First-principles data

SevenNet-0 (machine-learned potential) gives HgGeO3 (space group No. 12) (remark: doubtful: it relaxed to a cell whose proportions differ from the given one's by over 8%) a formation energy per atom of -1.02 eV per atom.

PBEsol predicts that In7P5As2 (space group C2) (C2 order with 48% unlike pairs) has an atomic volume of 26.2 Å³ per atom.

PBEsol predicts that TiSi2O6 (space group C222) (-2.25% biaxial strain in the (100) plane) has an atomic volume of 15.5 Å³ per atom.

PBE predicts that Ru$_2$FeSi (space group Fm-3m) has an atomic volume of 12.8 Å³ per atom.

AM05 predicts that GeSnO2 (space group Imma) has a calculated minimum direct energy gap of 1.959 eV.

PBEsol gives InAlAsSb (space group R3m) an a-axis lattice constant of 4.306 Å, a unit cell dimension c of 21.33 Å, a volumetric mass density of 4.923 g/cc, an average nearest-neighbour interatomic distance of 2.611 Å, a distance from aluminum to the closest atom in its first coordination shell of 2.575 Å and a longest center-to-vertex distance in the Al coordination polyhedron of 2.657 Å.

PBEsol predicts that Y$_2$VPO$_8$ (space group I-4m2) (biaxially strained by -3% in the (001) plane, cell otherwise fixed) has an E(ε) − E(0) of 24.62 meV per atom and an average in-plane stress (σ$_{xx}$ + σ$_{yy}$)/2 (tensile > 0) of -10.98 GPa.

PBE gives LiIn (space group Pm-3m) (on the lattice of LiPb) an average nearest-neighbour interatomic distance of 3.087 Å and a ⟨d$_{NN}$⟩ (In site, 8-fold coordination) of 3.087 Å.

r²SCAN gives CaMnSb2 (space group I4/mmm) (at 8 GPa) a largest local spin magnetic moment μ$_{spin}$ of 3.898 Bohr magnetons.

PW91 gives a sheet of ZrTaSe4 a calculated band gap E$_g$ of 0.00 eV.

LDA predicts that GaAlAsSb (space group P3m1) has a lowest zone-center optical phonon frequency (negative if imaginary) of 46.45 cm-1.

PBEsol gives Nb$_6$WC$_2$O$_5$ (space group P3m1) an atomic volume of 11.7 Å³ per atom.

MEAM (force field) predicts that MnFeCo$_2$ (space group P2/m) has a polycrystalline shear modulus in the Voigt-Reuss-Hill approximation of 58.34 GPa, an aggregate Young's modulus Y (VRH) of 158.9 GPa, a Poisson's ratio ν$_H$ in the Hill approximation of 0.362, a longitudinal wave speed c$_L$ in a polycrystal of 5.689 km s⁻¹, a transverse wave speed c$_T$ in a polycrystalline solid of 2.646 km s⁻¹ and an elastic Debye temperature θ$_D$ of 394.3 K.

r²SCAN+rVV10 predicts that Cd4S2SeTe (space group Pm) has a mean radius of the first coordination shell around the cadmium site of 2.739 Å.

PBE predicts that Ba2PbSnO6 (space group P4/mmm) has a formation energy per atom of -1.91 eV per atom.

r²SCAN gives BaPbHf$_2$O$_6$ (space group P4/mmm) (shear strain of +5.4% between the [100] and [001] directions) an E(ε) − E(0) of 11.34 meV per atom and a shear stress τ of 4.758 GPa.

PBEsol gives YAu$_2$Tl (space group Fm-3m) a formation energy per atom of -0.58 eV per atom.

HSE06 gives 4H-ZnS (biaxially strained by -2.25% in the (0001) plane, cell otherwise fixed) a calculated band gap E$_g$ of 3.35 eV. In the lab, unstrained ZnS (4H, P63mc) shows a band gap of 3.85 eV.

r²SCAN predicts that Mg2Ni2OF6 (space group Fd-3m) has a magnetization M of 0.00 μB per atom.

r²SCAN gives ScNbPS$_2$ (space group R3m) (ε$_{biax}$ = -1.5% in the (0001) plane) a density of states within about 0.2 eV of the Fermi energy of 0.402 states/eV per atom.

LDA predicts that TaMoSe$_2$Te$_2$ (space group P3m1) (biaxially strained by +2.4% in the (0001) plane, cell otherwise fixed) has a density of states within about 0.2 eV of the Fermi energy of 0.521 states/eV per atom, an E(ε) − E(0) of 15.21 meV per atom and an average in-plane stress (σ$_{xx}$ + σ$_{yy}$)/2 (tensile > 0) of 4.400 GPa.

PBE gives D022 TaAl$_3$ an atomic volume of 15.9 Å³ per atom. Experimentally, it has a volume of 15.75 Å³/atom (293 K, diffraction).

PBE+U+D3(BJ)-ATM gives α-V$_2$O$_5$ (space group Pmmn) an atomic volume of 13.1 Å³ per atom. Experiment gives V2O5 (Pmmn) a volume of 12.91 Å³/atom (diffraction).

MACE-MPA-0 (machine-learned potential) gives In$_3$Al$_3$N$_4$As$_2$ (space group P3m1) (ε$_{biax}$ = +1.5% in the (0001) plane) an E(ε) − E(0) of 3.793 meV per atom and an average in-plane stress (σ$_{xx}$ + σ$_{yy}$)/2 (tensile > 0) of 2.296 GPa.

PBEsol predicts that In6Se7 (space group P21/m) (-0.75% biaxial strain in the (100) plane) has a longest center-to-vertex distance in the Se coordination polyhedron of 3.085 Å and a lattice strain Δd/d$_0$ of the (100) planes of 0.634 %.

MACE-MPA-0 (machine-learned potential) gives Cs$_2$LiInI$_6$ (space group P4/mmm) a compression modulus of 11 GPa.

HSE06@PBE predicts that a 2D sheet of SnBiInTe$_4$ has a calculated minimum direct energy gap of 1.014 eV.

GW (G0W0@PBE) gives Na$_3$VAs$_2$Cl$_2$ (space group Fmm2) (pressurized to 2 GPa) a calculated band gap E$_g$ of 1.38 eV.

revPBE predicts that Pd has a compression modulus of 154 GPa. As measured, it has a bulk modulus of 193 GPa (fcc, 298 K, from elastic constants).

HSE06 predicts that Zn$_2$NI (space group P3m1) has a calculated minimum direct energy gap of 1.258 eV.

PBEsol gives ordered In$_{0.5}$Ga$_{0.5}$N (space group P3m1) an a-axis lattice constant of 3.354 Å, a unit cell dimension c of 5.501 Å, a volumetric mass density of 6.587 g/cc, an average nearest-neighbour interatomic distance of 1.993 Å, a distance from indium to the closest atom in its first coordination shell of 2.103 Å and a longest center-to-vertex distance in the In coordination polyhedron of 2.171 Å.

PBEsol gives ordered CdS$_{0.5}$Se$_{0.5}$ (space group P3m1) (uniaxially strained by +0.5% along [0001]) (remark: without LO-TO splitting) a highest optical phonon frequency at Γ of 263 cm-1.